DFT results

Nb2O5 in #12 / HSE06 / cell volume per atom 17.6 Å³/atom [measured: Nb2O5 (C2/c): volume 11.91 Å³/atom (diffraction)]
Mg4ZnSe5 in #166 / r²SCAN / cell volume per atom 20.1 Å³/atom
V5Se4 in #87, under biaxial strain of +1.5% in the (001) plane / PBEsol / cell volume per atom 15.7 Å³/atom
LaAgGa in P63/mmc / r2SCAN+D3(BJ) / cell volume per atom 23.6 Å³/atom